1. ordered Cd0.5Mg0.5S (space group Pmn21, no. 31), -2.4% uniaxial strain parallel to [001]: PBEsol E_strained − E_unstrained 1.105 meV per atom, uniaxial stress (+ tensile, − compressive) -0.599 GPa
2. MgZn2N2 (space group P-3m1, no. 164), +1% (0001) biaxial strain: sX-LDA computed minimum direct energy gap 1.232 eV
3. ordered Mg0.75Zn0.25Pt (space group I4/mmm, no. 139): LDA (remark: doubtful: it includes the strain energy of another functional's geometry) ΔH_f -0.80 eV atom⁻¹
4. CaMnSe2O8 (space group C2/m, no. 12), in the CaMnS2O8 lattice: r2SCAN+rVV10 net magnetic moment μ 0.42 μB per atom
5. Ba2LuPO6 (space group Fm-3m, no. 225): SCAN computed bandgap 5.05 eV
6. AgPt (space group P4/nmm, no. 129): LDA atomic volume 15.3 A^3/atom
7. InAl2AsP2 (space group P3m1, no. 156): MS2 CBM effective mass 0.34 m0
8. CsKNa2Te2 (space group P-3m1, no. 164): vdW-DF atomic volume 39.2 A^3/atom
9. Bi3SbS4O4 (space group Amm2, no. 38): PBEsol atomic volume 18.2 A^3/atom
10. LiSc2NbO6 (space group R3), +4.5% biaxial strain in the (0001) plane: r2SCAN frequency of the lowest Γ-point optical mode (negative values denote imaginary frequencies) 147.3 cm^-1
11. MoAlB MAB phase: HSE06 computed bandgap 0.00 eV; vs measured: band gap = 0 eV (a metal, no gap)
12. HfV2SiC4 (space group P3m1, no. 156): SevenNet-l3i5 (machine-learned potential) (remark: doubtful: it relaxed to a cell whose proportions differ from the given one's by over 8%) compression modulus 188 GPa
13. PbTe (space group P63/mmc, no. 194), +2.4% (11-20) biaxial strain: LC-ωPBE+SOC atomic volume 34.8 A^3/atom; vs measured: unstrained PbTe (Fm-3m): volume = 33.73 Å³/atom (diffraction)
14. Ca2PtGaN (space group P4/mmm): vdW-DF3-opt1 ΔH_f -0.67 eV atom⁻¹
15. TaPtZn2 (space group P4mm): LDA atomic volume 14.4 A^3/atom
16. KHF2 (space group R-3m, no. 166): r2SCAN+D3(BJ) ε_s 4.8
17. K2AcSbSe4 (space group P2/m), on the lattice of K2AcSbTe4: r2SCAN frequency of the lowest Γ-point optical mode (negative values denote imaginary frequencies) -106.9 cm^-1, direction-averaged optical dielectric constant 6.221, zero-frequency electronic refractive index (directional average) 2.494
18. ordered SrTe0.25S0.75 (space group Pm-3m, no. 221): PET-OMat-S+D3(BJ) (machine-learned potential) compression modulus 46 GPa
19. MgSeO4 (space group I-4, no. 82): LDA ΔH_f -1.59 eV atom⁻¹; vs measured: MgSeO4 (phase not stated): formation enthalpy = -968.51 kJ/mol (298 K)
20. Li2AgAsS4 (space group I-42m, no. 121): PBEsol orientationally averaged effective hole mass (harmonic average) 1.337 m0, isotropic shear modulus μ (Hill approximation) 13.67 GPa, Hill-averaged Young's modulus 36.95 GPa, elastic constant C11 58.66 GPa, elastic constant C12 42.13 GPa
21. MgCuP (space group P63mc, no. 186): PBEsol compression modulus 97 GPa
22. CaAl2Se3S (space group Ccc2, no. 37): TPSS CBM effective mass 0.47 m0
23. SrPbCu2O2Te2 (space group P3m1, no. 156): optB88-vdW atomic volume 22.7 A^3/atom
24. NbW3VC5 (space group P3m1, no. 156): PBEsol ΔH_f -0.21 eV atom⁻¹